First-principles data

With r²SCAN+rVV10, we obtain for Nb₆MoRu (I4/mmm) (+2.4% shear strain between [110] and [001]) a calculated E_gap of 0.0 eV.
With r²SCAN, we obtain for CsMnBr₃ (P6₃/mmc) (+1% biaxial strain in the (0001) plane) (remark: not the ground state) a largest atomic spin magnetic moment of 4.601 μB, an orbital moment m_orb of the most strongly magnetic element of 0.013 μB, an elastic strain energy of 0.688 meV/atom and a mean in-plane normal stress in the tension-positive convention of 0.321 GPa. When unstrained CsMnBr3 (P63/mmc) is measured, the ordered moment is 3.3 μB (for Mn, extrapolated to 0 K, by neutron scattering).
Calculations on Al₃Sc₂In₂N₇ (I4/mmm) (-1.5% biaxial strain in the (001) plane) with r²SCAN yield an out-of-plane strain normal to (001) of 1.245 %.
Calculations on scheelite CaWO₄ (+6.75% shear strain between [110] and [001]) with Hartree-Fock yield an optical transition energy (median) of 18.94 eV.
Calculations on Hf₄Si₂AsS (P6̄m2) with r²SCAN yield a calculated E_gap of 0.0 eV.
With SCAN+rVV10, we obtain for AgCuBi (I4/mmm) (+1.2% uniaxial strain along [100]) a D(E) averaged from about 0.2 eV below to about 0.2 eV above EF of 0.422 states/eV per atom, an elastic strain energy of 0.633 meV/atom and a uniaxial stress (tension positive) of 0.879 GPa.
With HSE, we obtain for LuScTe₂ (P3̄m1) a D(E) averaged from about 0.4 eV below to about 0.4 eV above EF of 0.382 states/eV per atom.
With HSE, we obtain for In₄Ga₂AlP₇ (R3m) a calculated smallest direct gap of 1.593 eV.
Calculations on Hg₅Sn₂S₇ (C2/m) (at 2 GPa) with mTASK yield a D(E) averaged from about 0.4 eV below to about 0.4 eV above EF of 0.219 states/eV per atom.
Calculations on PbZrO₃ (R3̄) (+1% uniaxial strain along [0001]) with HSE (remark: doubtful: it relaxed to a cell whose proportions differ from the given one's by over 8%) yield a volume of 19 Å³/atom. In experiments on unstrained PbZrO3 (Pbam), the volume is 14.27 Å³/atom (100 K, diffraction).
Calculations on Pb4S3Se (Pmm2) with rev-vdW-DF2 yield a ΔEf of -0.6 eV/atom.
Calculations on MgCu₂ZnO₄ (C2) with GGA-PBEsol yield a ΔEf of -1.3 eV/atom.
With WC, we obtain for InAl2 (P-3m1) (-3% biaxial strain in the (0001) plane) (remark: without LO-TO splitting) an ω_max(Γ) of 254 cm-1.
With r²SCAN, we obtain for Cs2Ag2HfS4 (C222) a volume of 29 Å³/atom.
With LDA, we obtain for VMnAl₂ (P4/mmm) (-1.5% biaxial strain in the (001) plane) a D(E) averaged from about 0.2 eV below to about 0.2 eV above EF of 0.739 states/eV per atom, an average Fermi velocity of 2.881 10⁵ m/s, a near-EF spin polarization of -0.19 %, a largest atomic spin magnetic moment of 2.104 μB, an E_MAE (easy axis > 0) of 0.068 meV/atom and a MAE density (easy axis if positive) of 0.843 MJ/m³.
With rev-vdW-DF2, we obtain for Ge2O3 (Pnma) a harmonic average of the effective mass of holes over crystal directions of 1.762 mₑ.